First-principles data

Formula & Symmetry & Functional & Remark & ΔE$_f$ [eV/atom] & experiment \\
\hline
AgCuIn & I4mm, #107 & PET-OMAD-S (machine-learned potential) & - & 0.03 & - \\
AuAlS$_2$ & P2/c, #13 & LAK & doubtful: it includes the strain energy of another functional's geometry & -0.85 & - \\
PbSe$_2$ & Pnnm, #58 & hybrid DFT (HSE06) & - & -0.33 & - \\
Ru$_2$CuAl & Fm-3m, #225 & DFT (r2SCAN) & - & -0.10 & - \\
ZrNbSiC & P-6m2, #187 & r²SCAN+SOC & - & -0.75 & - \\
Sc$_4$RuAg$_3$ & P4/mmm, #123 & r²SCAN+SOC & - & -0.41 & - \\
ordered In$_{0.2}$Ga$_{0.4}$Al$_{0.4}$N & R3m, #160 & hybrid DFT (HSE06) & - & -0.72 & - \\
Ti3Rh5 & P4/mmm & optB86b-vdW & doubtful: it includes the strain energy of another functional's geometry & -0.63 & - \\
Nb6PtAu & Pm-3 & PET-OMAD-S (machine-learned potential) & - & -0.29 & - \\
geikielite (MgTiO3) & R-3 & hybrid DFT (HSE06) & - & -3.10 & formation enthalpy -1570 kJ/mol (298 K, Kubaschewski's thermochemical tables) \\
Rb5H4Cl & Immm & r²SCAN+D4 & doubtful: it includes the strain energy of another functional's geometry & -0.67 & - \\
Hf$_2$ZrPd$_3$Zn$_6$ & Imm2, #44 & hybrid DFT (HSE06) & - & -0.50 & - \\
ordered HgS$_{0.25}$Se$_{0.25}$Te$_{0.5}$ & I-42m, #121 & hybrid DFT (HSE06) & - & -0.24 & - \\
Ga$_2$AlPAs$_2$ & I-4m2, #119 & PET-OMat-S (machine-learned potential) & - & -0.40 & - \\
CaZrP & P4/nmm, #129 & OFR2 & - & -1.01 & - \\
ordered AgGaS$_{1.5}$Te$_{0.5}$ & C2, #5 & hybrid DFT (HSE06) & - & -0.54 & - \\
Rb$_2$MgCl$_2$Br$_2$ & I4/mmm, #139 & DFT (PBEsol) & - & -1.92 & - \\
HfZr$_2$S$_3$Se$_3$ & P3m1, #156 & optB88-vdW & doubtful: it includes the strain energy of another functional's geometry & -1.63 & - \\
NbWSi$_2$C$_4$ & P3m1, #156 & BLYP & - & 0.00 & - \\
TiNbAs & P4/nmm, #129 & RPA@r²SCAN & - & -0.72 & - \\
ordered Mg$_{0.4}$Hg$_{0.6}$S$_{0.8}$Te$_{0.2}$ & R3m, #160 & DFT (PBEsol) & - & -0.54 & - \\
MgTaCu$_2$ & P4/mmm, #123 & DFT (r2SCAN) & - & 0.05 & - \\
Sc$_6$InBi$_2$S$_3$ & C2/m, #12 & DFT (r2SCAN) & - & -1.36 & - \\
Sn4SeS5 & Pm & r²SCAN+rVV10 & - & -0.50 & - \\